DFT results

DFT (PBEsol) run on SrCaRu2O6 (Amm2), -3% uniaxial strain along [010] finished: density of states within about 0.2 eV of the Fermi level = 0.758 states/eV per atom, energy relative to the unstrained cell = 11.83 meV/atom, uniaxial stress, positive in tension = -9.994 GPa
DFT-LDA run on Sr₂H₃I (P3̄m1), +1% uniaxial strain along [1-100] finished: hole mass (harmonic mean over directions) = 0.265 m_e, energy relative to the unstrained cell = 0.259 meV/atom, uniaxial stress, positive in tension = 0.592 GPa
DFT-LDA run on Co₂Pd (I4/mmm) finished: magnetic moment = 1.2 μB/atom
r²SCAN+rVV10 run on CdZnS₂ (Ima2), -4.5% biaxial strain in the (100) plane, other dimensions held finished: electron effective mass = 0.18 m_e
DFT (PBE) run on TiGeO₄ (Pnc2), on the lattice of SnGeO4 finished: mean distance to the nearest neighbour = 1.943 Å, mean distance from the Ti site to its 6 nearest neighbours = 2.040 Å
PW91 run on LiMnF₃ (P2₁3) (remark: not the ground state; doubtful: it includes the strain energy of another functional's geometry) finished: formation energy = -2.5 eV/atom
DFT (PBEsol) run on NbCu (R-3m) finished: density = 8.741 g/cm³, mean distance to the nearest neighbour = 2.719 Å, lattice constant a = 2.719 Å, lattice constant c = 13.92 Å, mean distance from the Nb site to its 12 nearest neighbours = 2.761 Å
DFT (PBEsol) run on LiMnO2 (Fddd) finished: volume = 9 Å³/atom [experiment: LiMnO2 (Pmmn): volume 9.24 Å³/atom (diffraction)]